[r²SCAN] Sc3Pt2 (R-3): atomic volume = 20.2 Å3/atom
[r²SCAN0] Cs2SiF6 (#164): calculated electronic band gap = 10.87 eV
[r²SCAN] Ir2Gd (#227): largest local moment = 7.11 Bohr magnetons, magnetic polarization J = 1.51 T, Fermi-level spin polarization magnitude = 17 %, energy of the lowest non-ferromagnetic order relative to the ferromagnetic state = 18 meV per magnetic atom; vs measured: net moment 2.33 μB/atom (roughly, by magnetic measurements)
[GGA-PBE] WVB2 (#38): density ρ = 10.87 g/cc, cohesive energy per atom = 7.23 eV/atom, Fermi-level density of states = 0.46 per eV per atom
[r²SCAN] OsK3O5 (#152) (remark: the magnetic order is undecided): largest local moment = 0.35 Bohr magnetons, magnetic polarization J = 0.07 T
[GGA-PBE] BiEuO2I (#63): ΔHf = -1.80 eV/atom
[r²SCAN+U] Mn3K2F6 (#12): density ρ = 2.50 g/cc, decomposition energy (negative if stable) = 393 meV atom⁻¹
[HSE] dolomite-type SrMgC2O6: calculated electronic band gap = 7.10 eV
[r²SCAN+DMFT on the frontier bands at 600 K] TmCrO4 (I41/amd), bands: r2scan, kelvin: 600 (remark: 4f moments left out): z component of the instantaneous local moment in frontier-band DMFT = 1 Bohr magnetons
[r²SCAN+U, with Eu²⁺ and U = 5 eV] Eu3SnI8 (Pm): band gap calculated using r²SCAN+U with explicit 4f electrons = 2.16 eV
[GGA-PBE] RuGd2LiO6 (#14): density ρ = 7.30 g/cc, decomposition energy (negative if stable) = -11 meV atom⁻¹, cohesive energy per atom = 5.87 eV/atom
[GGA-PBE] Fe2Th9As8 (#166): calculated electronic band gap = 0.00 eV
[r²SCAN] cuprite (Cu2O): atomic volume = 12.8 Å3/atom; vs measured: volume 12.97 Å³/atom (diffraction)
[r²SCAN+rVV10] VTl2CsO4 (#11): density ρ = 6.60 g/cc, cohesive energy per atom = 4.66 eV/atom
[r²SCAN+U] Ni2PtO4 (Cmmm): energy of the lowest non-ferromagnetic order relative to the ferromagnetic state = -84 meV per magnetic atom
[DD-r²SCANH with spin-orbit coupling] Au3CsSe2 (#164): offset of the lowest direct gap above the band gap computed with DD-r²SCANH = 0.13 eV
[r²SCAN] GeV5O12 (#65): density ρ = 4.94 g/cc, decomposition energy (negative if stable) = 28 meV atom⁻¹, cohesive energy per atom = 5.88 eV/atom
[r²SCAN] NiGe2 (#225): calculated electronic band gap = 0.00 eV
[HSE] Cs4TaSbCl12 (P4/mmm): calculated Eg (direct) = 1.27 eV
[r²SCAN+rVV10] PbU2O4Cl4 (C2/m): density ρ = 5.95 g/cc, decomposition energy (negative if stable) = 29 meV atom⁻¹, cohesive energy per atom = 5.51 eV/atom
[r²SCAN+rVV10] AlYBa2Se5 (#2): atomic volume = 29.2 Å3/atom
[r²SCAN] ScMn2FeIr4 (Cmmm): ΔHf = -0.50 eV/atom
[r²SCAN+rVV10] Hg2P2Se6 (C2/c): density ρ = 6.11 g/cc, decomposition energy (negative if stable) = -33 meV atom⁻¹, cohesive energy per atom = 2.67 eV/atom; vs measured: density 6.15 g/cm³ (monoclinic, calculated from X-ray cell)
[BEEF-vdW] α-MoO3, compare: structure (remark: relaxed again to a b axis 13% longer than its try's): E_f (BEEF-vdW) = -1.913 eV/atom, formation energy uncertainty from the BEEF-vdW ensemble = 0.222 eV/atom, uncertainty in the energy above the trial's reported lower-energy polymorph = 6 meV atom⁻¹, fraction of the ensemble placing it below the lower-energy structure in its trial report = 2 %; vs measured: formation enthalpy -755 kJ/mol (298 K)
[GGA-PBE] BaBe2P2 (P-3m1): density ρ = 3.84 g/cc, cohesive energy per atom = 3.87 eV/atom
[GGA-PBE] LiNiB (Fddd): density ρ = 4.38 g/cc, decomposition energy (negative if stable) = 49 meV atom⁻¹, cohesive energy per atom = 4.43 eV/atom, Fermi-level density of states = 0.29 per eV per atom
[r²SCAN+rVV10] AlLi3S3 (#20): atomic volume = 17.7 Å3/atom
[HSE] Be2SrF6 (#3): ΔHf = -3.61 eV/atom
[GGA-PBE] BiSrF5 (#194): ΔHf = -2.99 eV/atom
[r²SCAN] V2Cs3O5F4 (#2): net magnetic moment μ = 0.00 μB per atom
[r²SCAN+rVV10] CoF2 (Fm-3m): calculated electronic band gap = 2.77 eV
[r²SCAN] YPt2Al2 (P4/nmm): atomic volume = 18.2 Å3/atom